DFT results

We ran PET-OMAD-S (machine-learned potential) on Mo4N3 (space group #65) and found that its volume is 10.6 Å³ per atom.
We ran LDA on ZrPtGe (space group P63mc) and found that its volume is 17.2 Å³ per atom. As measured, ZrPtGe (Pnma) has a volume of 16.91 Å³/atom (295 K, diffraction).
When L12 Mn3Ge (space group Pm-3m) (+1.2% uniaxial strain along [001]) is calculated with LAK (remark: doubtful), the volume is 16.0 Å³ per atom.
We ran PBEsol on CdSc3N (space group #221) and found that its volume is 17.2 Å³ per atom.
When 1T-SiTe2 (space group #164) is calculated with rVV10, the volume is 28.7 Å³ per atom.
We ran r²SCAN on InAl2GaN2Sb2 (space group #6) and found that its volume is 19.7 Å³ per atom.
When HfTaC2 (space group R-3m) is calculated with r²SCAN, the volume is 11.7 Å³ per atom.
We ran HISS on Nb4Ti3Mo2 (space group #164) and found that its volume is 17.0 Å³ per atom.
We ran r²SCAN on Rh4NiIrAl6 (space group #139) and found that its volume is 13.1 Å³ per atom.
We ran MACE-MPA-0+D3(BJ) (machine-learned potential) on Hf2ZrTiO8 (space group #35) and found that its volume is 12.2 Å³ per atom.
When VS2IBr (space group #2) is calculated with rev-vdW-DF2, the volume is 24.9 Å³ per atom.
When In3P2As (space group #164) (uniaxial strain ε = +0.5% along [0001]) is calculated with GFN1-xTB (tight binding), the volume is 19.8 Å³ per atom.
We ran PET-MAD-S 1.6 (machine-learned potential) on Ta3Nb5 (space group P4/mmm) and found that its volume is 18.2 Å³ per atom.
We ran PBEsol+D3(BJ) on SrCaBi2O6 (space group #146) and found that its volume is 14.7 Å³ per atom.
We ran HSE06 on TaCrSiC3 (space group #156) and found that its volume is 12.0 Å³ per atom.
When ZnSiO3 (space group #161) is calculated with PBEsol+U, the volume is 8.4 Å³ per atom. Experimentally, ZnSiO3 (C2/c) has a volume of 11.05 Å³/atom (diffraction).
We ran PBEsol on ordered CaTe0.25Se0.75 (space group #166) and found that its volume is 26.7 Å³ per atom.
When PbTe2 (space group #140) is calculated with AM05, the volume is 33.1 Å³ per atom.
We ran PBEsol on ordered CdS0.5Se0.5 (space group #141) (under 2 GPa) and found that its volume is 20.5 Å³ per atom.
When SiBiSe3 (space group #148) is calculated with BEEF-vdW, the volume is 30.5 Å³ per atom.
When SiSSe (space group #46) is calculated with LDA (remark: doubtful: it relaxed to a cell whose proportions differ from the given one's by over 8%), the volume is 24.7 Å³ per atom.
When Ga4NP2As (space group #115) is calculated with r²SCAN, the volume is 18.3 Å³ per atom.
When MgSc2Ti (space group Cmmm) is calculated with PET-MAD-S 1.6 (machine-learned potential), the volume is 22.3 Å³ per atom.
When CsTl2NbTe4 (space group #121) is calculated with AM05, the volume is 39.9 Å³ per atom.